Formula  Symmetry  System  Method  Volume [Å³ per atom]  experimental value
Hf3Zr3CN5  Cm, no. 8  uniaxial strain ∥ [100]: +3%  PET-MAD-S 1.6 (machine-learned potential)  12.1  -
BiO2  P42/mnm, no. 136  initial structure: Imma  r2SCAN meta-GGA  15.4  BiO2 (P21/m): volume = 23.80 Å³/atom (298 K, diffraction)
fluorite CeO2  -  uniaxial strain ∥ [110]: +2%  PBE+D3(BJ)  13.5  unstrained CeO2 (Fm-3m): volume = 13.19 Å³/atom (295 K, diffraction)
YLaSi2O7  C2, no. 5  -  MACE-MPA-0 (machine-learned potential)  14.1  -
Bi2Te3  R-3m, no. 166  -1.6% biaxial strain parallel to (0001)  r²SCAN+D3(BJ)-ATM+SOC  34.5  unstrained Bi2Te3 (R-3m): volume = 33.95 Å³/atom (diffraction)
Ru4GeSi3  R3, no. 146  uniaxial strain ∥ [0001]: +2.4%  PET-OMat-S (machine-learned potential)  13.8  -
quartz (SiO2)  P3121, no. 152  -0.75% biaxial strain parallel to (0001)  PET-OMat-S (machine-learned potential)  13.1  unstrained SiO2 (P3221): volume = 12.55 Å³/atom (diffraction)
WSnS4  P-3m1, no. 164  -  PBE+D3(BJ)  19.6  -
Pt4GeSi3  Pm, no. 6  uniaxial strain ∥ [010]: +0.8%  CHGNet 0.3.0 (machine-learned potential)  16.3  -
MgO  Fm-3m  -  SevenNet-0 (machine-learned potential)  9.6  volume = 9.35 Å³/atom (300 K, diffraction)
Sn7Ge  P-43m, no. 215  -  DFT (PBE)  34.8  -
CuAlAs2P2  C2, no. 5  -0.5% biaxial strain parallel to (001)  DFT (PBEsol)  18.4  -
Sn  Imma, no. 74  -1.5% biaxial strain parallel to (001)  DFT (PBEsol)  26.1  unstrained Sn (I41/amd): volume = 27.05 Å³/atom (diffraction)
antifluorite Na2S  Fm-3m  -  DFT (PBE)  23.5  volume = 23.39 Å³/atom (diffraction)
SiGe  Ama2, no. 40  uniaxial strain ∥ [010]: +2%  DFT (PBEsol)  21.6  -
Zr2CS MAX phase  P63/mmc, no. 194  -  PET-OMAD-S (machine-learned potential)  15.0  volume = 15.12 Å³/atom (diffraction)
YbSi  Cmcm, no. 63  uniaxial strain ∥ [100]: +0.8%  r²SCAN+D3(BJ)  22.5  -
B2 LaHg  -  +3% biaxial strain parallel to (001)  r²SCAN+D4  29.6  unstrained LaHg (Pm-3m): volume = 28.85 Å³/atom (diffraction)
SnGeSi  P3m1, no. 156  uniaxial strain ∥ [0001]: -1.2%  DFT (PBE)  26.4  -
Nb2CN  P3m1, no. 156  -  DFT (PBE)  13.7  -
zinc-blende AlP  -  -3% biaxial strain parallel to (110)  DFT (PBEsol)  19.8  -
KLaSn2O6  P4/mmm, no. 123  uniaxial strain ∥ [001]: -1.5%  DFT (PBEsol)  13.3  -
TiVO4  I41md, no. 109  -  DFT (PBEsol)  10.0  -
ScTiGa2  Pmm2, no. 25  -  PET-OMAD-S (machine-learned potential)  17.9  -
3R-WS2  -  -  GFN1-xTB (tight binding)  17.0  volume = 17.74 Å³/atom (diffraction)
wurtzite InP  P63mc  at 1.5 GPa  DFT (PBEsol)  24.8  InP (F-43m) at ambient pressure: volume = 25.41 Å³/atom (diffraction)
AlB2-type NbB2  P6/mmm  -  DFT (PBEsol)  9.1  -
B1 SrS  -  -  DFT (PBEsol)  26.7  volume = 27.26 Å³/atom (diffraction)
GeSb2S4  I-4m2  -  AM05  22.6  -
SnMoS4  P-6m2, no. 187  uniaxial strain ∥ [0001]: +1.5%  PBE+D3(BJ)  19.7  -
AuAg9InSn  P4mm  -1% uniaxial strain along [001]  r2SCAN meta-GGA  18.2  -
Rb2SrSnIBr5  Pmmm, no. 47  -  DFT-LDA  39.0  -